Calculated properties

VWO4 (Pbcn, orthorhombic) / DFT (r2SCAN) / enthalpy of formation: -2.40 eV per atom
BaZnF4 (Cmc21, orthorhombic) / DFT (r2SCAN) / enthalpy of formation: -3.41 eV per atom
Co2VSi (Fm-3m, cubic) / DFT (r2SCAN) / enthalpy of formation: -0.47 eV per atom
spinel CdIn2O4 (Fd-3m) / r²SCAN+rVV10 / crystallographic density D_x: 6.99 g/cm3 / decomposition energy (negative if stable): -7 meV per atom / E_coh: 4.32 eV per atom [observed: density 6.92 g/cm³ (spinel, powder)]
Sb4Te3Se3 (Cm) / r²SCAN+rVV10 / bulk modulus: 32 GPa
SmPt2Si2 (P4/nmm), (111) surface / DFT (r2SCAN) / surface energy σ: 1.46 J/m2
Hf3NiP2 (Pnma, orthorhombic) / DFT (r2SCAN) / cell volume per atom: 16.2 Å³ per atom
Ca2NiTeO6 (P21/c, monoclinic) / r²SCAN+U / calculated smallest valence-to-conduction band separation at the same k-point: 3.28 eV
TaO(PO4) (Pnma), no spin / r²SCAN+U+rVV10 / cell volume per atom: 14.5 Å³ per atom [observed: TaO(PO4) (P21/c): volume 14.08 Å³/atom (diffraction)]
Sr3Sc4O9 (R32, rhombohedral) / r²SCAN+rVV10 / crystallographic density D_x: 4.49 g/cm3 / decomposition energy (negative if stable): 46 meV per atom / E_coh: 6.61 eV per atom
Ag2In2GeS6 (Cc) / DFT (r2SCAN) / net magnetization: 0.00 μB per atom
SrV8O20 (P1) / r²SCAN+U / calculated band gap E_g: 0.48 eV
CdZr(PO4)2 (C2/m, monoclinic) / hybrid DFT (HSE06) / net magnetization: 0.00 μB per atom
Ba2VO4 (P21/c, monoclinic) / r²SCAN+DMFT at 600 K, paramagnetic / largest instantaneous local magnetic moment along one axis from DMFT: 1.54 μ_B / largest screened local moment along one axis from paramagnetic DMFT: 0.94 μ_B
TiV3O9 (Cc, monoclinic) / r²SCAN+U / crystallographic density D_x: 2.85 g/cm3 / decomposition energy (negative if stable): 46 meV per atom
(021) SnVO4 surface (Cmmm, orthorhombic) / DFT (r2SCAN) / WF: 4.80 eV